double perovskite LiBa$_{2}$ReO$_{6}$ (Fm$\bar{3}$m) by r2SCAN+rVV10 → compression modulus 100 GPa
HfO2 (Pbcn) by HSE06 → theoretical band gap 6.42 eV; vs experiment: HfO2 (phase not stated): band gap = 5.8 eV
tetragonal silver gallium sulfide by HSEsol, of the electrons alone, at long wavelengths → optical birefringence 0.049, index of refraction (n) 2.434; vs experiment: size of the birefringence = 0.053 (single crystal, negative (ne < no)), refractive index = 2.4 (chalcopyrite)
Ti$_{8}$Rh$_{7}$Al$_{15}$ (Imm2) by r²SCAN → ρ$_{calc}$ 5.58 g/cm^3, decomposition energy (negative if stable) -48 meV atom⁻¹, crystal binding energy relative to isolated atoms 5.15 eV atom⁻¹, total DOS at the Fermi energy 0.54 per eV per atom
Nb$_{3}$Cl$_{7}$ (Cmce) by r2SCAN+rVV10 → shear modulus 23 GPa, E 55 GPa
BaAuSn$_{3}$ (112) (I4mm) by r²SCAN → E$_{surf}$ 0.48 J/m2
AuIn (Pm$\bar{3}$m) by r²SCAN → ΔE$_{f}$ -0.10 eV atom⁻¹; vs experiment: AuIn (phase not stated): formation enthalpy = -10.8 kcal/mol (298.15 K)
Li3VCl6 (C2) by HSE06 → theoretical smallest valence-to-conduction band separation at the same k-point 2.99 eV
Ba$_{4}$Sc$_{3}$O$_{10}$ (I4/mmm) by r²SCAN (remark: the magnetic order is undecided) → largest local moment 0.34 μ_B, saturation magnetization 0.13 T, modulus of the electron spin polarization P(E$_{F}$) 100 %, energy of the lowest non-ferromagnetic order relative to the ferromagnetic state 4 meV per magnetic atom
Ba$_{3}$ZnTiWO$_{9}$ (P3m1) by r2SCANh → theoretical band gap 4.13 eV
FeCoSn$_{2}$ (P2/m) by PBEsol → compression modulus 131 GPa
Cr$_{5}$S$_{8}$ (C2/m) by r²SCAN (remark: the magnetic order is undecided) → largest local moment 2.60 μ_B, saturation magnetization 0.41 T, modulus of the electron spin polarization P(E$_{F}$) 99 %, energy of the lowest non-ferromagnetic order relative to the ferromagnetic state 0.0 meV per magnetic atom
CsAg3Se2 (C2/m) by r2SCAN+rVV10 → ρ$_{calc}$ 6.65 g/cm^3, decomposition energy (negative if stable) -20 meV atom⁻¹, crystal binding energy relative to isolated atoms 3.15 eV atom⁻¹
InAl$_{3}$P$_{4}$ (P$\bar{4}$3m), carriers: holes, per-atom: 0.1 by r²SCAN → r2SCAN superconducting transition temperature at a doping of 0.1 holes per atom 0.6 K, r2SCAN-based critical temperature for superconductivity in anisotropic theory under p-type doping of 0.1 holes per atom 0.5 K, e-ph coupling parameter for 0.1 doped holes per atom using the r²SCAN functional 0.39, logarithmic average phonon frequency ω$_{log}$ at 0.1 holes per atom in r2SCAN 19.5 meV
Ga2Se5 (I4/m), pH: 7 by a Pourbaix diagram (r2SCAN, with tabulated energies of ions and oxides) → thermodynamic driving force for aqueous decomposition at pH 7 and a potential of 1.23 V 3.37 eV atom⁻¹, dissolved plus gaseous atom fraction on an O- and H-free basis (pH = 7, E = 1.23 V) 71 %, Pilling–Bedworth ratio for the O-containing solids formed at pH 7 and 1.23 V 0.3
Ti$_{4}$Mn$_{2}$Si$_{5}$ (Ibam) by Meep, on r2SCAN → wire grid polarizer contrast ratio at 365 nm 28.9 dB, WGP transmittance at 365 nm 65 %